Q: What does r2SCAN meta-GGA give for ScInAl₂N₄ (scandium indium aluminum nitride) (P3m1) (-3% biaxial strain in the (10-10) plane)?
A: The V/N is 12 A^3/atom.

Task: estimate the DFT-LDA result for W₃AlC₂ (tungsten aluminum carbide) (P6₃/mmc) (+1.5% biaxial strain in the (0001) plane) (remark: doubtful).
Answer: ΔE vs. the undeformed cell 7.079 meV per atom

Task: estimate the GW (G₀W₀@PBE) result for In₂Ga₂SSe₃ (P3m1) (at 0.5 GPa).
Answer: calculated band gap 1.4 eV

Task: estimate the GGA-PBEsol result for CeLaCo2Si2 (P4mm) (-0.5% biaxial strain in the (001) plane).
Answer: density of electronic states g(E) within roughly 0.2 eV on either side of the Fermi level 1.295 states/eV per atom, spin polarisation in the vicinity of the Fermi level 73.75 %, maximum site-projected spin moment 0.498 μ_B, ΔE vs. the undeformed cell 0.378 meV per atom and mean in-plane stress (negative in compression) -0.653 GPa

Q: What does SevenNet-0 (machine-learned potential) give for InGaAlP3 (P3m1) (on the lattice of InGaAlAs3)?
A: The bulk modulus B0 is 35 GPa.

Q: What does GGA-PBE give for TaNb₂C₃ (tantalum niobium carbide) (Immm) (+1.5% shear strain between [010] and [100])?
A: The density of electronic states g(E) within roughly 0.2 eV on either side of the Fermi level is 0.338 states/eV per atom, the ΔE vs. the undeformed cell is 1.298 meV per atom and the shear stress σs is 2.511 GPa.

Q: What does rev-vdW-DF2 give for PbSi₃C₂Ge₂ (P3m1)?
A: The formation energy per atom is 0.3 eV/atom.

Q: What does AM05 give for zinc-blende CdS (F-43m)?
A: The energy difference ΔE with respect to the wurtzite phase is 1.41 meV per atom.

Task: estimate the GGA-PBE result for Fe₃NiB₄ (iron nickel boride) (Pmn2₁) (+2.25% biaxial strain in the (100) plane).
Answer: density of electronic states g(E) within roughly 0.4 eV on either side of the Fermi level 0.622 states/eV per atom, spin polarisation in the vicinity of the Fermi level -45.64 % and maximum site-projected spin moment 1.266 μ_B

Q: What does GGA-PBEsol give for YScTi2O7 (C2) (+2% uniaxial strain along [100])?
A: The V/N is 14 A^3/atom.

Q: What does DFT-LDA give for WMoSeTe3 (Pm)?
A: The density of electronic states g(E) within roughly 0.4 eV on either side of the Fermi level is 0.339 states/eV per atom.

Q: What does PET-OMat-S (machine-learned potential) give for the Al-La compound AlLa (Pm3̄m)?
A: The polycrystalline shear modulus in the Voigt-Reuss-Hill approximation is 29.99 GPa, the E_VRH is 74.87 GPa, the c11 is 70.04 GPa, the c12 is 39.36 GPa, the c44 is 46.87 GPa and the polycrystalline Poisson's ratio ν (Hill average) is 0.248.

Q: What does rev-vdW-DF2 give for CoNbSe₄ (cobalt niobium selenide) (P6̄m2)?
A: The density of electronic states g(E) within roughly 0.2 eV on either side of the Fermi level is 0.773 states/eV per atom.

Q: What does GGA-PBE give for Si4GeC3 (P-43m) (-1% biaxial strain in the (001) plane)?
A: The density ρ is 3.614 g/cm^3, the mean NN distance is 1.995 Å, the distance from carbon to the closest atom in its first coordination shell is 1.964 Å, the d_max from C to its first coordination shell is 1.969 Å and the strain along the (001) plane normal is 0.724 %.

Q: What does DFT-LDA give for a sheet of CdNi₂Br₆ (cadmium nickel bromide) (-2% uniaxial strain in its plane, at right angles to a shortest lattice vector)?
A: The electron affinity (EA) is 5.4 eV.

Q: What does MACE-MPA-0 (machine-learned potential) give for Lu2InGaO6 (P-6m2)?
A: The bulk modulus B0 is 158 GPa.

Q: What does GGA-PBEsol give for ZrSiGe₂ (P3m1)?
A: The V/N is 25 A^3/atom.

Task: estimate the GGA-PBE result for Ta2Ti2Si3Ge (Pm) (on the lattice of W2Ti2Si3Ge).
Answer: density of electronic states g(E) within roughly 0.2 eV on either side of the Fermi level 0.595 states/eV per atom

Task: estimate the TASK result for MgTlH₃ (magnesium thallium hydride) (Pm3̄m).
Answer: hole effective mass mh* harmonically averaged over directions 0.470 m₀

Q: What does DFT-LDA give for Co3In2Te2 (R-3m) (remark: doubtful: it includes the strain energy of another functional's geometry)?
A: The formation energy per atom is 0.1 eV/atom.

Q: What does PET-OMAD-S (machine-learned potential) give for Ga₃Al₂P₅ (gallium aluminum phosphide) (I4̄m2)?
A: The V/N is 20 A^3/atom.

Task: estimate the PBE+D3(BJ) result for Mo₄SSe₇ (P3m1) (-1% biaxial strain in the (0001) plane).
Answer: strain along the (0001) plane normal 0.413 %

Task: estimate the PBE+D3(BJ) result for Mg₂GeSiO₆ (Cc) (+3% shear strain between [100] and [010]).
Answer: hole effective mass mh* harmonically averaged over directions 3.836 m₀

Q: What does GGA-PBE give for KLaTe2 (R-3m) (+2% uniaxial strain along [1-100])?
A: The lattice parameter c is 24.50 Å, the density ρ is 4.492 g/cm^3, the mean NN distance is 3.339 Å, the distance from potassium to the closest atom in its first coordination shell is 3.596 Å, the d_max from K to its first coordination shell is 3.614 Å and the strain averaged over the two transverse directions is -0.560 %.
When unstrained KLaTe2 (R-3m) is measured, a = 4.66, c = 24.41 Å.